At the GGA-PBEsol level, monoclinic Pb<sub>2</sub>HgCl<sub>4</sub> (space group C2/m) shows a softest optical mode frequency at q = 0 (negative if unstable) of 13.77 1/cm, an orientationally averaged electronic relative permittivity ε<sub>r</sub>,∞ of 4.361 and an orientationally averaged refractive index in the long-wavelength limit of 2.088.
At the GGA-PBEsol level, Au3Mn2 (space group I4/mmm) (remark: not the ground state) shows a softest optical mode frequency at q = 0 (negative if unstable) of 72.44 1/cm.
At the r²SCAN level, monoclinic ZnMg<sub>2</sub>O<sub>3</sub> (space group Cc) (biaxial ε<sub>∥</sub> = +1.2%, (001) plane) shows a softest optical mode frequency at q = 0 (negative if unstable) of 122.4 1/cm, an orientationally averaged electronic relative permittivity ε<sub>r</sub>,∞ of 3.225 and an orientationally averaged refractive index in the long-wavelength limit of 1.796.
At the r²SCAN level, orthorhombic ZnMgS<sub>2</sub> (space group Pna2<sub>1</sub>) ((001) plane strained biaxially by +1%, remaining dimensions unchanged) shows a softest optical mode frequency at q = 0 (negative if unstable) of 77.10 1/cm, an orientationally averaged electronic relative permittivity ε<sub>r</sub>,∞ of 4.479 and an orientationally averaged refractive index in the long-wavelength limit of 2.116.
At the GGA-PBEsol level, trigonal Zn<sub>3</sub>MgTe<sub>4</sub> (space group P3m1) shows a softest optical mode frequency at q = 0 (negative if unstable) of 29.15 1/cm.
According to rVV10, rhombohedral Bi<sub>2</sub>SrO<sub>4</sub> (space group R-3m) (uniaxial [11-20] strain of +4.5%) has a softest optical mode frequency at q = 0 (negative if unstable) of 40.94 1/cm.
According to GFN1-xTB (tight binding), rhombohedral bismuth telluride has a softest optical mode frequency at q = 0 (negative if unstable) of 46.10 1/cm.
At the GGA-PBEsol level, tetragonal Lu<sub>2</sub>Ba<sub>2</sub>O<sub>5</sub> (space group P4/mmm) (biaxial ε<sub>∥</sub> = -3%, (001) plane) shows a softest optical mode frequency at q = 0 (negative if unstable) of -32.91 1/cm, an orientationally averaged electronic relative permittivity ε<sub>r</sub>,∞ of 4.483, an orientationally averaged refractive index in the long-wavelength limit of 2.117 and a double refraction (n<sub>e</sub> − n<sub>o</sub>) of 0.021.
According to r²SCAN, tetragonal Cd<sub>2</sub>Ca<sub>7</sub>SrBa<sub>2</sub> (space group I4mm) has a softest optical mode frequency at q = 0 (negative if unstable) of 36.53 1/cm.
According to GGA-PBEsol, NiSnO2 (space group P63/mmc) (remark: not the ground state; doubtful) has a softest optical mode frequency at q = 0 (negative if unstable) of 27.02 1/cm.
At the GGA-PBEsol level, trigonal GaBaCsCl<sub>6</sub> (space group P312) shows a softest optical mode frequency at q = 0 (negative if unstable) of -26.29 1/cm, an orientationally averaged electronic relative permittivity ε<sub>r</sub>,∞ of 2.596, an orientationally averaged refractive index in the long-wavelength limit of 1.611 and a double refraction (n<sub>e</sub> − n<sub>o</sub>) of -0.082.
According to rVV10, W3MoS2Se6 (space group P3m1) (+1.5% biaxial strain in the (0001) plane, other dimensions held) has a softest optical mode frequency at q = 0 (negative if unstable) of 14.34 1/cm.
At the GGA-PBEsol level, tetragonal Co<sub>2</sub>Ni<sub>2</sub>GeTi (space group P4mm) shows a softest optical mode frequency at q = 0 (negative if unstable) of 79.54 1/cm.
At the r²SCAN level, chalcopyrite MgSiN2 (space group I-42d) shows a softest optical mode frequency at q = 0 (negative if unstable) of 301.4 1/cm, a mean phonon thermal conductivity κ<sub>ph</sub> at a temperature of 300 K of 63.44 W/mK, a basal-plane (⊥ c) lattice thermal conductivity at room temperature of 65.70 W/mK, a lattice thermal conductivity κ<sub>L</sub> along c at room temperature of 58.93 W/mK and an average κ<sub>L</sub> at room temperature (isotopically pure) of 67.77 W/mK. In the lab, MgSiN2 (Pna21) shows a thermal conductivity of 23 W/(m K) (polycrystal, 300 K) and a thermal conductivity of 21.9 W/(m K) (ceramic).
At the r²SCAN level, L21 GaMnCo<sub>2</sub> shows a softest optical mode frequency at q = 0 (negative if unstable) of 227.3 1/cm.
At the SevenNet-l3i5 (machine-learned potential) level, HgSe (space group P3221) shows a softest optical mode frequency at q = 0 (negative if unstable) of 18.79 1/cm.